{"formula": "V3Ni2", "sg": "I4/mmm", "case": "+1% uniaxial deformation along [001]", "xc": "BLYP", "average DOS within approximately ±0.2 eV of the Fermi level [states/eV per atom]": 1.010, "strain energy E_s [meV atom⁻¹]": 0.902, "tension-positive uniaxial stress [GPa]": 2.433}
{"formula": "Cu2P", "sg": "Fm-3m", "xc": "PBEsol", "bulk modulus B [GPa]": 140}
{"formula": "Mo2CrMn3", "sg": "R-3m", "case": "+0.5% biaxial strain parallel to (0001)", "xc": "MS-PBEl", "theoretical band gap E_g [eV]": 0.00}
{"formula": "Hf3Se2", "sg": "I4/mmm", "case": "+0.5% uniaxial deformation along [110]", "xc": "r2SCAN+D3(BJ)", "remark": "without LO-TO splitting", "maximum zone-center phonon frequency (no LO-TO splitting) [cm-1]": 200}
{"formula": "V6Al2C", "sg": "Immm", "xc": "PBEsol", "average DOS within approximately ±0.2 eV of the Fermi level [states/eV per atom]": 0.700, "Voigt–Reuss–Hill shear modulus [GPa]": 84.01, "E_Hill [GPa]": 220.4, "ν_VRH": 0.312, "polycrystalline longitudinal sound velocity [km s⁻¹]": 7.540, "transverse elastic wave velocity in the polycrystal [km s⁻¹]": 3.942}
{"formula": "2-MnP4", "sg": "P-1", "case": "-2% biaxial strain in the (010) plane", "xc": "r2SCAN", "mean atomic volume [Å³ per atom]": 14.0, "expt.": "unstrained MnP4 (P-1): volume = 14.61 Å³/atom (diffraction)"}
{"formula": "CaCoAgGe2", "sg": "F222", "xc": "PBEsol", "mean atomic volume [Å³ per atom]": 17.8}
{"formula": "Ba2ZnH6", "sg": "P-3m1", "case": "+2.4% biaxial strain parallel to (0001)", "xc": "PBEsol+D3(BJ)", "lowest optical phonon frequency at Γ (imaginary shown as negative) [cm-1]": 104.3, "orientationally averaged electronic relative permittivity ε_r,∞": 6.290, "long-wavelength refractive index n_∞ averaged over polarisation directions": 2.508}
{"formula": "CsVSe3", "sg": "C2221", "xc": "PBEsol+DMFT", "largest long-lived d-shell local moment in the paramagnetic state [μB]": 0.067, "largest instantaneous d-shell magnetic moment [μB]": 1.786, "ratio of the quasiparticle effective mass to the band mass": 1.057}
{"formula": "ramsdellite TiO2", "sg": "Pnma", "case": "-1.2% biaxial strain in the (100) plane", "xc": "r2SCAN", "distance from oxygen to the furthest atom in its first coordination sphere [Å]": 2.108, "strain component in the direction normal to (100) [%]": 1.059}
{"formula": "Ti3Mo3AgCu", "sg": "R3", "xc": "HSE06", "E_form [eV/atom]": 0.15}
{"formula": "ZrPtS2Se2", "sg": "P3m1", "case": "fixed TiPtS2Se2 cell", "xc": "r2SCAN+D3(BJ)", "remark": "without LO-TO splitting", "maximum zone-center phonon frequency (no LO-TO splitting) [cm-1]": 355}